Relaxed structures from a DFT study of interstitial Ag in GeO2 (P3121)

They can include metastable forms and reference structures, such as a clean host or a free molecule. Learned potentials proposed many of the starting structures, and made any amorphous part.

A periodic cell (1 Ag, 24 Ge and 48 O atoms, net moment 1 μB), relaxed in DD-RSH-CAM:
73
Lattice="-4.9875 -8.6387 0 -9.9751 0 0 0 0 -11.3487" pbc="T T T"
Ge -11.113 -2.035 -11.341
O -4.155 -4.785 -10.804
O -9.147 -4.693 -10.782
O -7.044 -0.682 -10.776
O -1.644 -0.493 -10.791
Ag -10.502 -7.727 -10.402
O -13.809 -7.383 -10.026
O -8.356 -7.202 -10.035
O -11.235 -3.114 -10.004
O -6.232 -3.141 -10.018
Ge -5.15 -4.35 -9.467
Ge -7.534 -8.611 -9.439
Ge -10.186 -4.348 -9.44
Ge -7.949 -0.082 -9.4
O -11.136 -5.709 -8.947
O -6.13 -5.63 -8.896
O -3.694 -1.153 -8.923
O -8.951 -1.32 -8.804
O -4.2 -3.792 -8.151
O -11.846 -8.218 -8.131
O -6.61 -8.204 -8.057
O -9.277 -3.92 -8.044
Ge -3.638 -2.269 -7.602
Ge -11.166 -6.732 -7.54
Ge -6.088 -6.658 -7.523
Ge -8.705 -2.405 -7.481
O -9.555 -6.997 -6.998
O -7.055 -2.547 -7.039
O -2.037 -2.492 -7.031
O -4.494 -6.868 -6.942
O -7.061 -6.038 -6.252
O -4.552 -1.686 -6.268
O -11.99 -6.022 -6.215
O -9.528 -1.79 -6.107
Ge -8.663 -6.295 -5.697
Ge -6.156 -1.919 -5.713
Ge -3.609 -6.231 -5.616
Ge -1.197 -1.932 -5.643
O -9.298 -4.781 -5.19
O -6.765 -0.417 -5.154
O -4.19 -4.696 -5.127
O -1.774 -0.418 -5.09
O -6.232 -2.991 -4.37
O -13.655 -7.296 -4.269
O -8.725 -7.307 -4.304
O -11.295 -3.039 -4.332
Ge -12.66 -8.602 -3.763
Ge -10.255 -4.309 -3.843
Ge -5.209 -4.247 -3.816
Ge -7.727 -8.585 -3.747
O -6.153 -5.6 -3.35
O -11.232 -5.585 -3.241
O -8.696 -1.222 -3.204
O -3.743 -1.218 -3.19
O -11.606 -8.18 -2.462
O -9.262 -3.86 -2.518
O -6.735 -8.12 -2.421
O -4.304 -3.799 -2.427
Ge -6.032 -6.621 -1.978
Ge -11.03 -6.654 -1.917
Ge -8.644 -2.376 -1.936
Ge -3.696 -2.301 -1.856
O -4.434 -6.884 -1.415
O -7.044 -2.699 -1.403
O -9.403 -6.81 -1.326
O -2.096 -2.578 -1.309
O -6.848 -5.868 -0.652
O -9.514 -1.825 -0.562
O -11.932 -6.167 -0.511
O -4.635 -1.692 -0.534
Ge -8.422 -6.115 -0.059
Ge -13.585 -6.311 -0.019
Ge -6.231 -2.098 -0.021

A periodic cell (24 Ge and 48 O atoms), relaxed in DD-RSH-CAM with forces of up to 0.21 eV/Å left:
72
Lattice="-4.9875 -8.6387 0 -9.9751 0 0 0 0 -11.3487" pbc="T T T"
Ge -8.617 -6.278 -11.329
Ge -6.123 -1.964 -11.327
Ge -1.138 -1.958 -11.342
O -9.205 -4.766 -10.778
O -4.253 -4.786 -10.793
O -6.724 -0.458 -10.776
O -1.747 -0.456 -10.784
O -8.703 -7.352 -9.99
O -13.677 -7.345 -10.014
O -11.206 -3.042 -10.012
O -6.215 -3.042 -9.989
Ge -10.196 -4.307 -9.451
Ge -12.688 -8.624 -9.444
Ge -7.709 -8.637 -9.446
Ge -5.219 -4.327 -9.446
O -11.179 -5.602 -8.914
O -6.223 -5.599 -8.89
O -8.7 -1.26 -8.889
O -3.726 -1.276 -8.902
O -11.727 -8.163 -8.098
O -6.736 -8.18 -8.105
O -4.244 -3.86 -8.11
O -9.249 -3.834 -8.1
Ge -11.122 -6.654 -7.556
Ge -6.138 -6.673 -7.55
Ge -3.647 -2.351 -7.563
Ge -8.635 -2.333 -7.548
O -9.525 -6.884 -6.979
O -4.53 -6.89 -7.002
O -7.039 -2.589 -6.979
O -2.041 -2.576 -7.008
O -7.023 -6.068 -6.207
O -12.02 -6.016 -6.238
O -9.532 -1.71 -6.221
O -4.538 -1.735 -6.231
Ge -3.642 -6.264 -5.67
Ge -6.138 -1.956 -5.661
Ge -1.162 -1.95 -5.671
Ge -8.63 -6.269 -5.649
O -4.258 -4.764 -5.117
O -9.204 -4.746 -5.111
O -1.793 -0.451 -5.13
O -6.751 -0.447 -5.129
O -13.688 -7.333 -4.327
O -8.721 -7.329 -4.303
O -11.204 -3.021 -4.33
O -6.204 -3.009 -4.303
Ge -12.688 -8.612 -3.777
Ge -7.723 -8.621 -3.77
Ge -10.191 -4.288 -3.778
Ge -5.213 -4.301 -3.764
O -11.17 -5.586 -3.241
O -6.219 -5.573 -3.212
O -3.731 -1.258 -3.206
O -8.7 -1.244 -3.208
O -6.72 -8.166 -2.453
O -11.703 -8.155 -2.447
O -9.232 -3.821 -2.431
O -4.233 -3.847 -2.429
Ge -6.127 -6.663 -1.886
Ge -11.107 -6.647 -1.895
Ge -8.615 -2.323 -1.874
Ge -3.633 -2.341 -1.876
O -9.514 -6.886 -1.313
O -4.521 -6.898 -1.337
O -7.011 -2.566 -1.321
O -2.021 -2.559 -1.338
O -12.009 -6.027 -0.57
O -7.012 -6.067 -0.54
O -9.504 -1.723 -0.532
O -4.516 -1.741 -0.53
Ge -3.631 -6.275 -0.007

A periodic cell (1 Ag, 24 Ge and 48 O atoms, charge +4, net moment 3 μB), relaxed in HSE06 with forces of up to 0.16 eV/Å left:
73
Lattice="-4.9875 -8.6387 0 -9.9751 0 0 0 0 -11.3487" pbc="T T T"
Ge -8.582 -6.285 -11.297
Ge -6.118 -2.082 -11.254
Ge -11.085 -1.978 -11.279
O -9.237 -4.763 -10.821
O -4.345 -4.482 -10.811
O -1.75 -0.444 -10.797
O -6.705 -0.521 -10.646
O -13.391 -7.339 -10.08
O -8.789 -7.4 -9.993
O -11.286 -3.116 -9.979
O -6.375 -3.038 -9.84
Ge -10.232 -4.38 -9.434
Ge -2.774 -0.062 -9.436
Ge -5.33 -4.343 -9.34
Ge -7.713 -0.193 -9.214
O -11.192 -5.796 -9.023
O -3.824 -1.357 -8.954
O -6.291 -5.712 -8.921
O -8.82 -1.424 -8.843
O -6.783 -8.287 -8.055
O -9.307 -4.027 -8.002
O -4.26 -3.978 -8.041
O -11.736 -8.282 -7.92
Ge -3.653 -2.41 -7.579
Ge -6.155 -6.768 -7.528
Ge -11.123 -6.694 -7.522
Ge -8.674 -2.508 -7.447
O -4.492 -6.932 -7.051
O -2 -2.636 -7.096
O -7.022 -2.748 -6.972
O -9.51 -6.963 -6.915
O -11.986 -5.962 -6.214
O -4.486 -1.767 -6.188
O -6.965 -6.157 -6.082
O -9.507 -1.742 -6.128
Ge -3.636 -6.271 -5.683
Ge -8.634 -6.144 -5.691
Ge -6.125 -1.982 -5.687
Ge -1.208 -1.929 -5.738
O -1.901 -0.379 -5.262
O -6.789 -0.443 -5.243
O -4.214 -4.73 -5.078
O -9.111 -4.592 -5.13
O -13.721 -7.317 -4.292
O -11.309 -2.907 -4.284
O -6.202 -2.927 -4.197
O -8.879 -7.295 -4.096
Ge -7.731 -0.024 -3.852
Ge -5.331 -4.351 -3.838
Ge -10.185 -4.126 -3.815
Ge -2.737 -0.091 -3.808
O -11.058 -5.595 -3.399
O -6.373 -5.606 -3.279
O -3.851 -1.291 -3.23
O -8.742 -1.211 -3.127
Ge -10.243 -7.019 -2.871
O -11.49 -8.199 -2.644
O -6.754 -8.298 -2.439
O -9.233 -3.847 -2.399
O -4.266 -3.936 -2.262
Ge -6.19 -6.742 -1.965
Ge -8.596 -2.344 -1.815
Ge -3.621 -2.234 -1.799
O -4.498 -6.698 -1.482
O -6.951 -2.625 -1.314
O -2.007 -2.579 -1.337
O -9.663 -6.996 -1.212
Ge -3.93 -5.165 -0.95
O -12.101 -5.352 -0.823
O -6.998 -6.069 -0.59
O -9.445 -1.716 -0.432
O -4.519 -1.673 -0.448
Ag -11.71 -7.266 -0.156

A periodic cell (1 Ag, 24 Ge and 48 O atoms, charge +3), relaxed in HSE06 with forces of up to 0.13 eV/Å left:
73
Lattice="-4.9875 -8.6387 0 -9.9751 0 0 0 0 -11.3487" pbc="T T T"
Ge -1.268 -2.071 -11.299
O -6.959 -0.687 -10.893
O -9.08 -4.75 -10.759
O -4.096 -4.821 -10.724
O -1.572 -0.507 -10.638
Ge -8.674 -0.667 -10.415
O -13.969 -7.616 -10.296
O -8.696 -7.409 -10.059
O -11.294 -3.261 -10.057
Ag -11.167 -7.544 -10.037
O -6.221 -3.15 -10.032
Ge -10.112 -4.362 -9.424
Ge -5.188 -4.404 -9.412
Ge -2.685 -0.017 -9.363
O -9.067 -1.481 -8.982
O -11.061 -5.776 -8.873
O -6.232 -5.701 -8.943
O -3.773 -1.3 -8.949
O -11.422 -8.208 -7.971
O -6.778 -8.198 -7.96
O -9.297 -3.966 -7.958
O -4.252 -3.914 -8.043
Ge -6.096 -6.668 -7.495
Ge -8.695 -2.385 -7.517
Ge -3.666 -2.358 -7.545
Ge -10.963 -6.577 -7.26
O -2.016 -2.566 -7.054
O -7.018 -2.487 -7.137
O -4.422 -6.86 -7.05
O -9.326 -6.816 -6.87
O -9.506 -1.68 -6.169
O -4.544 -1.639 -6.231
O -11.973 -5.891 -6.084
O -6.865 -5.908 -6.125
Ge -6.184 -1.876 -5.724
Ge -1.19 -1.893 -5.679
Ge -3.677 -6.17 -5.636
Ge -8.464 -6.123 -5.495
O -6.825 -0.333 -5.23
O -1.784 -0.338 -5.189
O -4.255 -4.616 -5.148
O -9.199 -4.622 -5.023
O -13.764 -7.248 -4.279
O -11.316 -2.939 -4.287
O -6.341 -2.921 -4.338
O -8.683 -7.207 -4.161
Ge -7.702 -8.589 -3.778
Ge -12.723 -8.549 -3.813
Ge -5.301 -4.213 -3.819
Ge -10.301 -4.222 -3.734
O -6.346 -5.52 -3.327
O -3.783 -1.228 -3.295
O -8.785 -1.166 -3.18
O -11.309 -5.519 -3.149
O -11.643 -8.219 -2.476
O -6.67 -8.217 -2.418
O -4.348 -3.824 -2.401
O -9.414 -3.783 -2.28
Ge -6.087 -6.636 -2.029
Ge -8.568 -2.338 -1.953
Ge -3.643 -2.31 -1.965
Ge -11.018 -6.703 -1.93
O -4.392 -6.764 -1.619
O -6.983 -2.721 -1.412
O -1.993 -2.55 -1.42
O -9.404 -6.885 -1.334
O -6.814 -6.064 -0.535
O -4.468 -1.676 -0.538
O -11.911 -6.358 -0.388
O -9.456 -1.667 -0.394
Ge -3.707 -6.318 -0.113
Ge -6.051 -2.15 -0.064
Ge -8.445 -6.253 -0.019

A periodic cell (1 Ag, 24 Ge and 48 O atoms, charge +3), relaxed in DD-RSH-CAM with forces of up to 0.28 eV/Å left:
73
Lattice="-4.9875 -8.6387 0 -9.9751 0 0 0 0 -11.3487" pbc="T T T"
Ge -1.245 -2.081 -11.274
O -6.984 -0.633 -10.767
O -4.097 -4.865 -10.706
O -9.081 -4.85 -10.746
O -1.52 -0.558 -10.567
O -14.002 -7.628 -10.358
Ge -8.721 -0.663 -10.387
O -8.651 -7.468 -10.094
O -11.224 -3.317 -10.105
Ag -11.388 -7.462 -9.97
O -6.161 -3.128 -10.05
Ge -10.09 -4.415 -9.444
Ge -5.171 -4.387 -9.421
Ge -2.66 -0.027 -9.358
O -9.082 -1.458 -8.968
O -11.029 -5.83 -8.892
O -6.207 -5.652 -8.93
O -3.679 -1.332 -8.943
O -11.384 -8.167 -8.239
O -4.245 -3.883 -8.08
O -6.786 -8.132 -7.989
O -9.287 -3.952 -8.022
Ge -3.657 -2.36 -7.552
Ge -6.136 -6.621 -7.501
Ge -8.724 -2.388 -7.536
Ge -10.986 -6.731 -7.296
O -7.072 -2.462 -7.133
O -4.502 -6.817 -7.018
O -2.049 -2.576 -7.005
O -9.381 -6.825 -6.825
O -4.577 -1.679 -6.278
O -12 -6.021 -6.162
O -6.946 -5.895 -6.165
O -9.548 -1.75 -6.19
Ge -6.189 -1.901 -5.758
Ge -3.674 -6.2 -5.651
Ge -1.198 -1.931 -5.659
Ge -8.504 -6.133 -5.5
O -6.807 -0.377 -5.234
O -1.779 -0.401 -5.158
O -4.212 -4.672 -5.107
O -9.232 -4.676 -4.971
O -6.281 -2.941 -4.391
O -13.718 -7.283 -4.321
O -11.276 -2.963 -4.28
O -8.626 -7.218 -4.183
Ge -12.688 -8.554 -3.836
Ge -7.673 -8.583 -3.781
Ge -5.256 -4.197 -3.828
Ge -10.278 -4.214 -3.691
O -6.292 -5.477 -3.32
O -3.731 -1.186 -3.241
O -8.719 -1.135 -3.151
O -11.269 -5.465 -3.039
O -11.629 -8.167 -2.524
O -6.647 -8.159 -2.46
O -4.355 -3.743 -2.42
O -9.381 -3.708 -2.291
Ge -6.091 -6.6 -2.051
Ge -11.013 -6.707 -1.906
Ge -8.57 -2.279 -1.919
Ge -3.658 -2.264 -1.931
O -4.417 -6.714 -1.626
O -2.039 -2.509 -1.351
O -9.434 -6.892 -1.301
O -7.016 -2.583 -1.318
O -6.85 -6.082 -0.582
O -4.502 -1.629 -0.545
O -11.944 -6.455 -0.372
O -9.456 -1.664 -0.37
Ge -3.738 -6.322 -0.133
Ge -8.438 -6.316 -0.018
Ge -6.051 -2.059 -0.006

A periodic cell (1 Ag, 24 Ge and 48 O atoms, charge +3), relaxed in DD-RSH-CAM with forces of up to 0.13 eV/Å left:
73
Lattice="-4.9875 -8.6387 0 -9.9751 0 0 0 0 -11.3487" pbc="T T T"
Ge -1.248 -2.073 -11.285
O -6.965 -0.711 -10.848
O -4.098 -4.887 -10.696
O -9.08 -4.827 -10.733
O -1.54 -0.552 -10.577
O -13.94 -7.651 -10.357
Ge -8.672 -0.685 -10.418
Ag -11.193 -7.536 -10.055
O -8.667 -7.463 -10.101
O -11.226 -3.287 -10.098
O -6.166 -3.169 -10.071
Ge -10.095 -4.386 -9.433
Ge -5.168 -4.405 -9.421
Ge -2.662 -0.021 -9.359
O -9.041 -1.466 -8.987
O -11.005 -5.789 -8.872
O -6.206 -5.665 -8.915
O -3.716 -1.293 -8.923
O -4.244 -3.878 -8.086
O -11.406 -8.181 -7.996
O -6.795 -8.131 -7.983
O -9.299 -3.931 -8.001
Ge -6.119 -6.632 -7.49
Ge -8.717 -2.373 -7.536
Ge -3.676 -2.352 -7.549
Ge -10.963 -6.569 -7.272
O -7.071 -2.462 -7.123
O -4.479 -6.827 -7.016
O -2.064 -2.563 -7.012
O -9.365 -6.778 -6.82
O -4.595 -1.67 -6.276
O -9.557 -1.718 -6.208
O -12.009 -5.945 -6.126
O -6.91 -5.904 -6.143
Ge -6.203 -1.898 -5.739
Ge -1.204 -1.916 -5.675
Ge -3.682 -6.191 -5.636
Ge -8.472 -6.12 -5.48
O -6.832 -0.39 -5.202
O -1.789 -0.389 -5.167
O -4.241 -4.665 -5.11
O -9.205 -4.657 -4.969
O -6.301 -2.95 -4.383
O -13.726 -7.274 -4.308
O -11.278 -2.956 -4.302
O -8.623 -7.215 -4.177
Ge -12.708 -8.556 -3.817
Ge -7.677 -8.588 -3.781
Ge -5.277 -4.207 -3.821
Ge -10.288 -4.212 -3.712
O -6.309 -5.49 -3.313
O -3.732 -1.198 -3.254
O -11.271 -5.484 -3.1
O -8.741 -1.142 -3.142
O -11.638 -8.168 -2.516
O -6.65 -8.172 -2.459
O -4.351 -3.761 -2.428
O -9.425 -3.72 -2.289
Ge -6.095 -6.613 -2.042
Ge -11.036 -6.689 -1.924
Ge -8.584 -2.306 -1.929
Ge -3.651 -2.281 -1.948
O -4.428 -6.72 -1.611
O -7.025 -2.675 -1.374
O -2.032 -2.506 -1.366
O -9.459 -6.881 -1.291
O -6.86 -6.093 -0.576
O -4.515 -1.674 -0.565
O -11.946 -6.405 -0.411
O -9.458 -1.666 -0.383
Ge -3.714 -6.337 -0.127
Ge -6.067 -2.141 -0.06
Ge -8.453 -6.292 -0.023
